Calculated properties

Cl1 H2 Lu1 O2 (space group Pnma), phosphorus dopant on an oxygen site (site 1 of 2), site fraction 1/16 / HSE06 / lattice parameter along the a axis: 13.17 Å / b-axis lattice constant: 3.522 Å / c: 6.393 Å / average distance from the dopant site to its nearest neighbor: 1.401 Å / ΔV_atom/V_atom: 5.678 %
Mo1 Nb1 S3 Se1 (space group Cm), phosphorus dopant on a selenium site (next to 3 Mo), site fraction 1/6 / r2SCAN+D3(BJ) / lattice parameter along the a axis: 12.28 Å / b-axis lattice constant: 3.293 Å / c: 11.39 Å / average bond length at the dopant site (3 nearest neighbors): 2.403 Å / ΔV_atom/V_atom: -1.150 %
B-type Y2O3, gadolinium dopant on an yttrium site (site 2 of 3), site fraction 1/18 / PBEsol / lattice parameter along the a axis: 13.84 Å / b-axis lattice constant: 3.475 Å / c: 8.567 Å / average bond length at the dopant site (7 nearest neighbors): 2.368 Å / ΔV_atom/V_atom: 0.290 %
Ga2 In2 S1 Te3 (space group Cm) / PBEsol / lattice parameter along the a axis: 7.146 Å / b-axis lattice constant: 4.147 Å / c: 13.65 Å / mass density: 6.540 g/cm3 / mean NN distance: 2.858 Å / mean interatomic distance between sulfur and its 6 nearest neighbouring atoms: 2.769 Å
Mg4 Rh1 Sc5 (space group P4/mmm) / r2SCAN / lattice parameter along the a axis: 3.276 Å / c: 20.60 Å / mass density: 3.192 g/cm3 / mean NN distance: 3.050 Å / shortest interatomic contact: 2.780 Å
Mg3Cd2Zn3O8 (space group Pm), Al substituting for Zn (site 3 of 3), 1 in 6 / r2SCAN / lattice parameter along the a axis: 5.697 Å / b-axis lattice constant: 3.305 Å / c: 10.82 Å / average bond length at the dopant site (4 nearest neighbors): 1.809 Å / ΔV_atom/V_atom: -0.861 %
YFeF6 (space group Fm-3m) / HSE06 / lattice parameter along the a axis: 8.211 Å / mass density: 3.104 g/cm3 / mean NN distance: 1.963 Å / shortest interatomic contact: 1.934 Å
Au2 Ba1 Mg1 Zn1 (space group I-4m2) / r2SCAN / lattice parameter along the a axis: 4.372 Å / c: 12.51 Å / mass density: 8.624 g/cm3 / mean NN distance: 2.856 Å / shortest interatomic contact: 2.708 Å
Cu5 Mg1 (space group R32) / r2SCAN / lattice parameter along the a axis: 4.505 Å / c: 12.69 Å / mass density: 7.642 g/cm3 / mean NN distance: 2.551 Å / shortest interatomic contact: 2.519 Å
NaMnCl3 (space group R-3) / PBEsol / lattice parameter along the a axis: 6.529 Å / c: 18.53 Å; vs expt.: a = 6.591, c = 18.627 Å (diffraction)
NbVO5 (space group Pnma) / HSE06 / lattice parameter along the a axis: 11.86 Å / b-axis lattice constant: 5.533 Å / c: 6.954 Å
Ag3 In4 Sn1 (space group P3m1), lead dopant on an indium site (next to 3 Ag and 9 In), site fraction 1/16 / r2SCAN (remark: doubtful: the cells may differ in a second way, such as a distortion that only some of them made, so their differences needn't come from the stated change) / lattice parameter along the a axis: 3.200 Å / c: 20.87 Å / average bond length at the dopant site (12 nearest neighbors): 3.269 Å / ΔV_atom/V_atom: 1.191 %
C3 Mo1 Si1 Ta1 (space group P3m1), germanium dopant on a carbon site (next to 3 Mo and 1 Ta), site fraction 1/12 / r2SCAN / lattice parameter along the a axis: 3.228 Å / c: 8.633 Å / average bond length at the dopant site (4 nearest neighbors): 2.503 Å / ΔV_atom/V_atom: 4.795 %
Mo1 S4 Ti1 (space group P-6m2), niobium dopant on a titanium site, 25% Nb substitution / r2SCAN+D3(BJ) / lattice parameter along the a axis: 3.243 Å / c: 12.18 Å / average bond length at the dopant site (6 nearest neighbors): 2.433 Å / ΔV_atom/V_atom: 0.382 %
As2 Ba1 O6 (space group C2/c), phosphorus dopant on an arsenic site (6-fold site), site fraction 1/8 / r2SCAN / lattice parameter along the a axis: 7.331 Å / b-axis lattice constant: 17.73 Å / c: 4.925 Å / average bond length at the dopant site (6 nearest neighbors): 1.731 Å / ΔV_atom/V_atom: -1.665 %
AuIn2 (space group Fm-3m) / r2SCAN / lattice parameter along the a axis: 6.569 Å; vs expt.: a = 6.52 Å (fluorite, 298 K)
Cu1 Ir5 Mo1 W5 (space group Pm), tantalum dopant on a tungsten site (site 5 of 5), site fraction 1/10 / r2SCAN / lattice parameter along the a axis: 5.556 Å / b-axis lattice constant: 4.450 Å / c: 7.314 Å / average bond length at the dopant site (12 nearest neighbors): 2.767 Å / ΔV_atom/V_atom: 0.596 %
Rh2 Sc1 Zr1 (space group P4/mmm), niobium dopant on a scandium site, site fraction 1/8 / r2SCAN / lattice parameter along the a axis: 4.491 Å / c: 3.386 Å / average bond length at the dopant site (8 nearest neighbors): 2.859 Å / ΔV_atom/V_atom: -0.513 %
Co1 Rh3 Ti4 (space group P4/mmm), zirconium dopant on a titanium site (13-fold site), site fraction 1/16 / r2SCAN / lattice parameter along the a axis: 2.984 Å / c: 13.09 Å / average bond length at the dopant site (13 nearest neighbors): 2.826 Å / ΔV_atom/V_atom: 1.294 %
Pb4 Sn1 Te5 (space group Immm) / r2SCAN / lattice parameter along the a axis: 4.598 Å / b-axis lattice constant: 6.503 Å / c: 23.00 Å / mass density: 7.658 g/cm3 / mean NN distance: 3.236 Å / shortest interatomic contact: 3.201 Å
In1 Te1 (space group I4/mcm) / PBEsol / lattice parameter along the a axis: 8.305 Å / c: 7.079 Å; vs expt.: a = 8.44, c = 7.13 Å (TlSe type)
Hf1 Se1 Te1 (space group P3m1) / r2SCAN+D3(BJ) / lattice parameter along the a axis: 3.856 Å / c: 26.05 Å
wolframite-type ScTaO4 (space group P2/c), hafnium dopant on a tantalum site, site fraction 1/4 / r2SCAN / lattice parameter along the a axis: 4.839 Å / b-axis lattice constant: 5.712 Å / c: 5.166 Å / average bond length at the dopant site (6 nearest neighbors): 2.078 Å / ΔV_atom/V_atom: 1.429 %
ZrMo2O8 (space group P-3m1), As substituting for Mo, 25% As / r2SCAN+D3(BJ) / lattice parameter along the a axis: 5.844 Å / c: 5.695 Å / average bond length at the dopant site (4 nearest neighbors): 1.681 Å / ΔV_atom/V_atom: -3.417 %
Mg2Cd2SeTe3 (space group C2) / r2SCAN / lattice parameter along the a axis: 9.040 Å / b-axis lattice constant: 12.79 Å / c: 9.032 Å
Pt1 Rh2 S4 (space group I4_1/amd), bismuth dopant on a sulfur site, site fraction 1/16 / r2SCAN / lattice parameter along the a axis: 7.028 Å / c: 9.969 Å / average bond length at the dopant site (4 nearest neighbors): 2.665 Å / ΔV_atom/V_atom: 2.671 %
C2 Cr3 Si2 Ti1 (space group P3m1), chlorine dopant on a carbon site (next to 3 Cr and 3 Ti), site fraction 1/8 / PBEsol / lattice parameter along the a axis: 2.923 Å / c: 12.04 Å / average bond length at the dopant site (6 nearest neighbors): 2.273 Å / ΔV_atom/V_atom: 2.836 %
Al1 C3 Ti2 W2 (space group P6_3mc), boron dopant on a carbon site (site 1 of 3), 4.17% B substitution / r2SCAN / lattice parameter along the a axis: 3.033 Å / c: 23.69 Å / average bond length at the dopant site (6 nearest neighbors): 2.159 Å / ΔV_atom/V_atom: 0.202 %
In3 N8 Sc3 Y2 (space group C2/m), phosphorus dopant on a nitrogen site (site 3 of 5), site fraction 1/16 / r2SCAN / lattice parameter along the a axis: 10.52 Å / b-axis lattice constant: 4.706 Å / c: 9.601 Å / average bond length at the dopant site (6 nearest neighbors): 2.531 Å / ΔV_atom/V_atom: 4.037 %
Rb2NiS2 (space group Immm), As substituting for S, 6.25% As / HSE06 / lattice parameter along the a axis: 3.472 Å / b-axis lattice constant: 7.376 Å / c: 9.902 Å / average bond length at the dopant site (2 nearest neighbors): 2.286 Å / ΔV_atom/V_atom: 1.086 %
Be1 P2 Sr2 (space group Cmc2_1) / r2SCAN / lattice parameter along the a axis: 3.990 Å / b-axis lattice constant: 17.04 Å / c: 7.295 Å / mass density: 3.297 g/cm3 / mean NN distance: 2.521 Å / shortest interatomic contact: 2.130 Å
CuH6N2Br (space group C2/c), Te substituting for Br, 25% Te / r2SCAN+D3(BJ) / lattice parameter along the a axis: 6.269 Å / b-axis lattice constant: 13.10 Å / c: 5.971 Å / average bond length at the dopant site (6 nearest neighbors): 2.671 Å / ΔV_atom/V_atom: -0.281 %